Benchmark for BaCuSF (P4/nmm)

Lattice constant a
- calculated, optB86b-vdW: 4.085 Å
- calculated, r2SCAN meta-GGA: 4.092 Å
- calculated, vdW-DF-cx: 4.06 Å
- calculated, rev-vdW-DF2: 4.092 Å
- calculated, DFT-LDA: 3.982 Å
- calculated, BLYP: 4.217 Å
- calculated, GGA-PBE: 4.122 Å
- calculated, revPBE+D3: 4.053 Å
- calculated, HSE06+D3: 4.044 Å
- calculated, GGA-PBEsol: 4.037 Å
- calculated, vdW-DF3-opt2: 4.082 Å
- calculated, PBE0: 4.113 Å
- calculated, r2SCAN+D3: 4.067 Å
- calculated, HSEsol: 4.061 Å
- experiment: 4.123 Å

Band gap
- calculated, r2SCAN+D4: 1.86 eV
- calculated, PBEsol with ACBN0's U's, on the r2SCAN structure: 2.39 eV
- calculated, PBE0: 3.47 eV
- calculated, HSE06 hybrid DFT: 2.76 eV
- calculated, SCAN: 1.84 eV
- calculated, revPBE: 1.66 eV
- calculated, HSE06, on the r2SCAN structure: 2.76 eV
- calculated, GGA-PBEsol: 1.49 eV
- calculated, PBE+D3: 1.60 eV
- calculated, LDA+U: 1.90 eV
- calculated, r2SCAN+D3(BJ): 1.87 eV
- calculated, an optimally tuned hybrid with spin-orbit coupling: 3.23 eV
- calculated, r2SCANh: 2.60 eV
- calculated, GGA-PBE: 1.61 eV
- experiment: 3.2 eV (298 K, bulk sample, undoped)

Lattice constant c
- calculated, revPBE: 9.195 Å
- calculated, revPBE+D3: 9.029 Å
- calculated, PBE+D3: 9.009 Å
- calculated, DFT-LDA: 8.867 Å
- calculated, GGA-PBEsol: 8.952 Å
- calculated, rev-vdW-DF2: 8.999 Å
- calculated, AM05: 8.991 Å
- calculated, LAK: 9.173 Å
- calculated, BEEF-vdW: 9.133 Å
- calculated, r2SCAN0: 9.025 Å
- calculated, r2SCAN meta-GGA: 9.071 Å
- calculated, GGA-PBE: 9.106 Å
- calculated, r2SCAN+rVV10: 9.013 Å
- calculated, PBE0: 9.052 Å
- experiment: 9.033 Å